First-principles data

r2SCAN run on PdFe2Ru (P4/mmm) (remark: doubtful) finished: D(E) averaged from about 0.4 eV below to about 0.4 eV above EF = 0.693 states/eV per atom, maximum local spin moment = 3.408 Bohr magnetons
GLLB-SC run on HgNa2O2 (I4/mmm), under biaxial strain of +1.6% in the (001) plane (remark: doubtful) finished: directionally averaged hole effective mass (harmonic mean) = 3.479 m0
EAM (force field) run on Al6TaTi (Cmmm), under biaxial strain of +1.5% in the (010) plane (remark: doubtful: it relaxed to a cell whose proportions differ from the given one's by over 8%) finished: elastic strain energy = 1.557 meV per atom, average in-plane stress (σxx + σyy)/2 (tensile > 0) = 0.978 GPa
SevenNet-0 (machine-learned potential) run on Y2GeSiO7 (Cm), uniaxially strained by -1.5% along [001] finished: cell volume per atom = 13.9 Å^3/atom
PBEsol run on Bi4GaIn3 (P-43m) finished: D(E) averaged from about 0.2 eV below to about 0.2 eV above EF = 0.129 states/eV per atom
PBE+D3(BJ) run on W2Mo2S7Se (P3m1), -1% biaxial strain in the (0001) plane finished: relative change in the (0001) interplanar spacing = 0.355 %
PBE run on RuZrSr2O6 (P4/mbm) finished: D(E) averaged from about 0.4 eV below to about 0.4 eV above EF = 0.367 states/eV per atom
PBEsol run on Ge3Si5 (Cm), uniaxially strained by -0.75% along [100] finished: cell volume per atom = 20.9 Å^3/atom
LDA run on Mg2Cd4SeS5 (P3m1) finished: cell volume per atom = 24.1 Å^3/atom
PBEsol run on C15 ZrZn2 (Fd-3m) finished: density ρ = 7.646 g/cm³, mean nearest-neighbour (NN) spacing = 2.722 Å, a-axis length = 7.279 Å, average distance from the Zr site to its 16 nearest neighbors = 3.051 Å; vs measured: density = 7.16 g/cm³ (cubic), a = 7.396 Å (C15 Cu2Mg type)
PBE run on SnWO5 (Pm), +1.6% biaxial strain in the (001) plane, other dimensions held (remark: doubtful) finished: effective mass of electrons = 0.57 m0
PBEsol run on Sn3SiO8 (P2/m) finished: effective mass of electrons = 0.22 m0
LDA run on trigonal GeSb4Te7, under biaxial strain of +2.4% in the (0001) plane (remark: doubtful: the gap is so narrow that the bands may be crossed or inverted) finished: computed smallest valence-to-conduction band gap at the same k-point = 0.094 eV
PBEsol run on SnMoS4 (Cmmm), at a pressure of 1 GPa finished: cell volume per atom = 20.6 Å^3/atom
HSE06@PBE run on zinc-blende GaAs, under biaxial strain of -0.8% in the (001) plane finished: computed smallest valence-to-conduction band gap at the same k-point = 0.914 eV; vs measured: unstrained GaAs (zincblende, F-43m): band gap = 1.4 eV
HSE06 run on Hf2S3Se (P3m1), +1.12% shear strain between [0001] and [11-20] finished: computed smallest valence-to-conduction band gap at the same k-point = 2.213 eV
PBEsol+D3(BJ) run on Na2S (P63/mmc) finished: effective mass of electrons = 0.24 m0
PBEsol run on theta-CuGa2, lattice parameters set to Al2Cu values finished: incompressibility = 89 GPa
PET-OMat-S (machine-learned potential) run on PtNi (Pm-3m) finished: ΔEf = -0.02 eV/atom; vs measured: PtNi (P4/mmm): formation enthalpy = -19 kJ/mol (298 K, calorimetry)
PBE run on Sn3MoS8 (R-3m), under biaxial strain of -2.4% in the (11-20) plane finished: a-axis length = 7.390 Å, unit cell dimension c = 17.38 Å, density ρ = 4.209 g/cm³, mean nearest-neighbour (NN) spacing = 2.503 Å, shortest bond length from Mo to its first coordination sphere = 2.437 Å, longest Mo–X distance (X = first-shell neighbor) = 2.449 Å
HSE06@PBE run on InAgCs2Cl6 double perovskite (Fm-3m), uniaxially strained by -2% along [111] finished: computed smallest valence-to-conduction band gap at the same k-point = 2.249 eV
PET-OMat-S (machine-learned potential) run on Bi2NdLa (R-3m) finished: ΔEf = -0.99 eV/atom
MACE-MPA-0 (machine-learned potential) run on TaCuO3 (R-3c) finished: cell volume per atom = 11.4 Å^3/atom
r2SCAN run on SnGeO2 (Cm) finished: computed energy band gap = 1.90 eV